Simulation summary

Task: estimate the G0W0 from r2SCAN result for scheelite-type SrMoO$_4$ in I4$_1$/a, #88.
Answer: computed minimum direct gap minus fundamental gap from G0W0, excluding exciton binding 0.00 eV

Q: What does DFT (PBEsol) give for Cs$_3$SrBr$_5$ in C2/c, #15 (compare: mixture)?
A: The PBEsol equilibrium volume is 41.70 Å³/atom and the energy of formation ΔE$_f$ (GGA-PBEsol) is -1.918 eV atom⁻¹.

Task: estimate the HSE06 hybrid DFT result for Ba$_2$PbTeO$_6$ in R-3, #148.
Answer: computed band-gap energy 3.03 eV

Task: estimate the r2SCAN+rVV10 result for RaCdBr4 in I41/a.
Answer: density 5.10 g/cc, energy above the convex hull of competing phases 46 meV atom⁻¹ and cohesive energy (E$_{coh}$) 3.22 eV atom⁻¹

Task: estimate the DFT (PBE) result for Ti$_3$Al in P6$_3$/mmc, #194.
Answer: net magnetic moment μ 0.00 μ_B/atom

Q: What does evGW0 from PBE give for SiO$_2$ in I-43m, #217?
A: The smallest direct gap from eigenvalue self-consistent GW0 is 10.10 eV.
Experiment gives SiO2 (P42/mnm) an optical gap of 8.75 eV (single crystal, 290 K, optical absorption threshold).

Q: What does r2SCAN meta-GGA give for La$_2$Ni$_8$B$_2$H in Cmm2, #35?
A: The net magnetic moment μ is 0.00 μ_B/atom.

Q: What does r2SCAN+U give for VO in C2/m, #12?
A: The density is 5.53 g/cc.
Experiment gives VO (Fm-3m) a density of 5.92 g/cm³ (crystal contains vacancies, below X-ray density, mass and volume).